First-principles data

trirutile zinc tantalate / PBE+D3 / heat of formation -2.54 eV per atom
K3SmAs2S8 (space group C2/c) / HSE06 hybrid DFT / heat of formation -1.03 eV per atom
MnCo2Ge (space group Fm-3m) / vdW-DF-cx / heat of formation -0.26 eV per atom; vs observed: formation enthalpy = -126.4 kJ/mol (powder, 298 K, high-temperature direct synthesis calorimetry)
Hg3Cs2S4 (space group Ibam) / optB88-vdW / heat of formation -0.67 eV per atom